DFT results

formula  symmetry  system  method  remark  result  expt.
SrBi2HfO6  R3  at 9 GPa  SevenNet-l3i5 (machine-learned potential)  -  frequency of the lowest Γ-point optical mode (negative values denote imaginary frequencies) 97.38 cm^-1  -
monoclinic InSbV2O8  No. 3  in the unit cell of BiSbV2O8  hybrid DFT (HSE06)  without LO-TO splitting  highest phonon wavenumber at q = 0 (without LO–TO splitting) 954 cm^-1  -
Zr2S3Te  P3m1  on the lattice of Sn2S3Te  r²SCAN+rVV10  -  electronic density of states near the Fermi level (within about 0.2 eV) 0.215 states/eV per atom  -
Cu3Au-type VPt3  -  -2% strain applied along the [111] axis  LAK  doubtful  net magnetization 0.36 μB per atom  unstrained VPt3 (Cu3Au type, Pm-3m): saturation moment per atom = 0.0253 μB (atomically ordered)
Hg2Mg4SeTe5  P3m1  +0.8% uniaxial strain along [11-20]  hybrid DFT (HSE06)  -  computed smallest valence-to-conduction band gap at the same k-point 0.676 eV  -
Ta3Nb3As3Sb2P  C2  -2.25% biaxial strain in the (001) plane, other dimensions held  DFT (r2SCAN)  -  mean distance to the closest neighbouring atom 2.573 Å; minimum first-shell coordination distance d_min of Nb 2.570 Å; longest center-to-vertex distance in the Nb coordination polyhedron 2.718 Å  -
ScGe  Pnma  -  WC  doubtful: it includes the strain energy of another functional's geometry  ΔH_f -0.91 eV/atom  -
tetragonal In3GaSb4  No. 115  -  PET-OMat-S (machine-learned potential)  -  frequency of the lowest Γ-point optical mode (negative values denote imaginary frequencies) 31.43 cm^-1; lattice thermal conductivity (κ_xx + κ_yy + κ_zz)/3 at room temperature 8.161 W/mK; κ_L (⊥ c, 300 K) 8.455 W/mK; phonon thermal conductivity along the c-axis at room temperature 7.571 W/mK; isotopically pure lattice thermal conductivity κ_pure at room temperature, averaged over x, y and z 8.208 W/mK  -
CaB2TiO6  R-3c  on the lattice of CaB2HfO6  hybrid DFT (HSE06)  -  computed smallest valence-to-conduction band gap at the same k-point 4.816 eV  -
VAu5  P2/m  +0.75% biaxial strain in the (001) plane  HSEsol  -  average volume per atom 16.9 Å3/atom  -
tetragonal LaNi2Ga2  No. 139  in the unit cell of LaAg2Ga2  PET-OMat-S (machine-learned potential)  without LO-TO splitting  highest phonon wavenumber at q = 0 (without LO–TO splitting) 185 cm^-1  -
monoclinic Pb2Sn2Se2STe  No. 8  (001)-plane biaxial strain: +3%, cell clamped out of plane  DFT (r2SCAN)  doubtful: the cells may differ in a second way, such as a distortion that only some of them made, so their differences needn't come from the stated change; without LO-TO splitting  highest phonon wavenumber at q = 0 (without LO–TO splitting) 171 cm^-1  -
tetragonal CsRbS  No. 131  -  GAM  without LO-TO splitting  highest phonon wavenumber at q = 0 (without LO–TO splitting) 165 cm^-1  -
rhombohedral perovskite LaAlO3  -  -  DFT (r2SCAN)  -  average high-frequency dielectric constant 4.399; polarization-averaged long-wavelength refractive index 2.097; refractive index difference n_e − n_o -0.012  electronic permittivity = 4.51 (perovskite, single crystal, FTIR reflectivity with factorized TO-LO fit), refractive index = 2 (single crystal, at 611 nm)
C54 TiSi2  No. 70  +1.2% strain applied along the [001] axis  DFT (PBEsol)  -  average volume per atom 13.9 Å3/atom  unstrained TiSi2 (Fddd): volume = 14.14 Å³/atom (diffraction)
3C-SiC  F-43m  +0.75% shear strain between [110] and [001]  DFT (r2SCAN)  -  elastic strain energy 0.475 meV per atom; shear stress component 1.974 GPa  -
rhombohedral ScPt2Zn2Ga2  No. 166  -  DFT-LDA  -  computed band gap 0.00 eV  -
monoclinic CsRbIn2I4  No. 5  -  DFT-LDA  -  hole eff. mass (directional harmonic avg.) 0.451 m_e; highest Γ-point phonon frequency of the simulation cell 108.7 cm^-1  -
tetragonal Ba2HfSe4  No. 139  +1% isotropic strain within the (001) plane  PBEsol+D3(BJ)  -  frequency of the lowest Γ-point optical mode (negative values denote imaginary frequencies) -37.97 cm^-1  -
Ca2Rh3Co2B4  Fmmm  -  DFT (r2SCAN)  -  electronic density of states near the Fermi level (within about 0.4 eV) 0.329 states/eV per atom  -
BaAlSnH  P3m1  -  PBEsol+D3(BJ)  -  conduction-band effective mass 0.47 m_e  -
hexagonal WNb5C6  No. 187  -  SevenNet-l3i5 (machine-learned potential)  -  frequency of the lowest Γ-point optical mode (negative values denote imaginary frequencies) 62.81 cm^-1  -
monoclinic MgHgS2  No. 12  -  PBEsol+D3(BJ)  -  computed band gap 1.59 eV  -
trigonal YScInN3  No. 156  -  DFT-LDA  doubtful  hole eff. mass (directional harmonic avg.) 0.412 m_e  -
Pd3Si  Pm-3m  on the lattice of Ni3Si  DFT (r2SCAN)  -  electronic density of states near the Fermi level (within about 0.2 eV) 0.227 states/eV per atom; ⟨v_F⟩ 3.354 10⁵ m/s  -
cubic Fe7Pd  No. 229  -  r²SCAN+SOC  -  net magnetization 2.47 μB per atom  -
NiAgPb4  P4/mmm  -  DFT (r2SCAN)  -  computed band gap 0.00 eV  -
Sc3SbTe2  Immm  -  r²SCAN+D3(BJ)+SOC  doubtful: it includes the strain energy of another functional's geometry  ΔH_f -1.29 eV/atom  -
orthorhombic Ga2S3  No. 44  -  PET-OMAD-S (machine-learned potential)  without LO-TO splitting  highest phonon wavenumber at q = 0 (without LO–TO splitting) 389 cm^-1  Ga2S3 (Cc): highest zone-centre phonon = 407 cm⁻¹ (powder, Raman scattering)
tetragonal MnV3P2  No. 107  -  DFT (r2SCAN)  -  frequency of the lowest Γ-point optical mode (negative values denote imaginary frequencies) 155.4 cm^-1  -
orthorhombic CrIr5  No. 65  in the unit cell of CrCu5  r²SCAN+rVV10  -  electronic density of states near the Fermi level (within about 0.2 eV) 0.707 states/eV per atom  -
monoclinic Ba2SiF8  No. 12  -  DFT (PBEsol)  -  ΔH_f -3.62 eV/atom  -